Computed values

| crystal | symmetry | system | theory | remark | volume [Å³ per atom] | experimental value |
|---|---|---|---|---|---|---|
| In$_{2}$B$_{5}$AlN$_{8}$ | P3m1 | (0001) biaxial strain, ε = -2% | MACE-MPA-0 (machine-learned potential) | - | 8.5 | - |
| Mg$_{6}$Sb$_{3}$As | R$\bar{3}$m | under 4 GPa pressure | r²SCAN | - | 25.4 | - |
| 2H-CrSe$_{2}$ | - | - | rVV10 | - | 19.4 | - |
| ScInN$_{2}$ | R$\bar{3}$m | (0001) biaxial strain, ε = +0.8% | GGA-PBEsol | - | 12.0 | - |
| SnSi3C4 | Amm2 | - | GGA-PBEsol | - | 11.6 | - |
| Ba$_{2}$YTaO$_{6}$ | Fm$\bar{3}$m | under 2.5 GPa pressure | LDA | - | 14.3 | - |
| CoPtCu$_{6}$ | P$\bar{6}$m2 | (0001) biaxial strain, ε = -0.75% | MACE-MPA-0 (machine-learned potential) | - | 12.3 | - |
| SnPtS$_{4}$ | P$\bar{3}$m1 | (0001) biaxial strain, ε = +2.25% | PET-OMAD-S+D3(BJ) (machine-learned potential) | doubtful: it relaxed to a cell whose proportions differ from the given one's by over 8% | 18.4 | - |
| CsRbAl2BrCl5 | Imm2 | - | GGA-PBEsol | - | 28.2 | - |
| NaCaI$_{3}$ | Pnma | - | GGA-PBEsol | - | 38.4 | - |
| 2H-MoTe2 | P63/mmc | +0.5% uniaxial strain along [11-20] | r2SCAN+rVV10 | - | 25.9 | unstrained MoTe2 (P63/mmc): volume 24.96 Å³/atom (diffraction) |
| Ag$_{2}$ClBr | P3m1 | - | GFN1-xTB (tight binding) | - | 29.6 | - |
| Ge$_{3}$Si$_{2}$ | R3m | - | GFN1-xTB (tight binding) | - | 23.4 | - |
| SnC | P$\bar{6}$m2 | - | rev-vdW-DF2 | - | 14.7 | - |
| Cr3MoO12 | Pmm2 | - | r²SCAN | - | 13.6 | - |
| CoPtPdNi | Pmmm | - | PET-OMat-S (machine-learned potential) | - | 13.3 | - |
| WIr3O8 | C2/m | -0.75% biaxial strain in the (100) plane | PET-MAD-S 1.6 (machine-learned potential) | - | 10.9 | - |
| Ba$_{2}$LaFe$_{3}$O$_{9}$ | P$\bar{3}$m1 | under 5 GPa pressure | PET-OMat-S (machine-learned potential) | - | 12.2 | - |
| FeCo$_{6}$Pt | P4/mmm | - | EAM (force field) | - | 11.5 | - |
| SnSiO$_{4}$ | Cc | - | GGA-PBE | - | 21.5 | - |
| Pb$_{5}$SSe$_{4}$ | Immm | uniaxial strain ε = +2.4% along [001] | PET-OMat-S (machine-learned potential) | - | 29.7 | - |
| wüstite (FeO) | - | (001) biaxial strain, ε = -1% | PET-OMat-S (machine-learned potential) | - | 10.6 | unstrained FeO (Fm-3m): volume 10.12 Å³/atom (298 K, diffraction) |
| CrNb2CN2 | Immm | +1.2% biaxial strain in the (001) plane | PET-OMat-S (machine-learned potential) | - | 10.8 | - |
| MnFePtNi | Pmmm | +1.5% uniaxial strain along [001] | MACE-MPA-0 (machine-learned potential) | - | 13.1 | - |
| InAlN$_{2}$ | R$\bar{3}$m | - | LDA | - | 10.3 | - |
| GeSi$_{5}$ | Pmma | - | GGA-PBEsol | - | 20.5 | - |
| V$_{3}$AsO$_{7}$ | R3m | - | PBE+U | - | 12.9 | - |
| LiScF4 | R-3m | - | GGA-PBE | - | 11.5 | - |
| wurtzite AlAs | - | - | GGA-PBEsol | - | 22.9 | AlAs (F-43m): volume 22.67 Å³/atom (diffraction) |
| WNbO$_{4}$ | Cmmm | - | revPBE | - | 11.8 | - |
| GeSc$_{2}$Se$_{2}$Te$_{2}$ | R3m | under 1 GPa pressure | LDA | - | 25.5 | - |
| rock-salt TiN | Fm-3m | +1% uniaxial strain along [001] | MEAM (force field) | - | 9.6 | unstrained TiN (Fm-3m): volume 9.51 Å³/atom (diffraction) |